Compound; Space group; System; Theory; Remark; Result; experimental value
Ir6Cd3Al2Ga; #65; -; PET-OMat-S (machine-learned potential); -; bulk modulus K 182 GPa; -
Ba3NiO4; #167; under uniaxial strain of +2.4% in the [11-20] direction; MACE-MPA-0+D3(BJ) (machine-learned potential); without LO-TO splitting; highest optical phonon frequency at Γ 465 1/cm; -
Ru3ZnSi2; #123; -; HSE06; -; electronic density of states near the Fermi level (within about 0.2 eV) 0.342 states/eV per atom; -
P2Te2O7; C2/m; -; LDA; -; electron effective mass 1.05 m0; -
CoNiGa2Ge2; #115; -; HSE06; -; theoretical VBM–CBM gap 0.00 eV; -
TaPd; #123; -; PBEsol; -; "elastic tensor component C13 163.8 GPa; elastic tensor component C33 371.6 GPa; elastic tensor component C44 129.0 GPa; Poisson's ratio (Voigt–Reuss–Hill average) 0.334; polycrystalline longitudinal sound velocity 4.778 km s⁻¹; polycrystalline shear wave velocity 2.385 km s⁻¹"; -
HgZn3S4; P-43m; -; PET-OMAD-S (machine-learned potential); without LO-TO splitting; highest optical phonon frequency at Γ 313 1/cm; -
Ti2Sn; #194; (0001) plane strained biaxially by +3%; r2SCAN; -; volume per atom 19.1 A^3/atom; unstrained Ti2Sn (P63/mmc): volume 17.81 Å³/atom (diffraction)
TaAuAl; #189; -; HSE06; -; electronic density of states near the Fermi level (within about 0.2 eV) 0.432 states/eV per atom; -
CuAlSn2O6; R3; at 16 GPa; rigid-ion Morse (force field); -; volume per atom 9.6 A^3/atom; -
KLiGeF6; #149; -; B3LYP+SOC; -; theoretical lowest direct band-gap energy E_dir 9.027 eV; -
In3P2As; #164; under uniaxial strain of +1% in the [0001] direction; MS-B86bl; -; electronic density of states near the Fermi level (within about 0.2 eV) 0.457 states/eV per atom; -
Ti3ZnC; #194; -; PET-OMat-S (machine-learned potential); -; volume per atom 14.3 A^3/atom; -
AuInTe2; #160; -; PBEsol; -; bulk modulus K 49 GPa; -
antiperovskite Ba3SnO; Pm-3m; -; r2SCAN; -; "density 5.549 g/cm^3; ⟨d_NN⟩ 2.961 angstrom; unit-cell parameter a 5.469 angstrom; average distance from the Ba site to its 2 nearest neighbors 2.735 angstrom"; a = 5.448 Å (diffraction)
YCdSi; P-62m; on the lattice of YAgSi; PBEsol; -; "basal-plane ρ_e-ph at 300 K 79.16 micro-ohm cm; ρ_ph(300 K) along c 60.50 micro-ohm cm; λ 0.768; electron mean free path λ (300 K) 2.772 nm"; -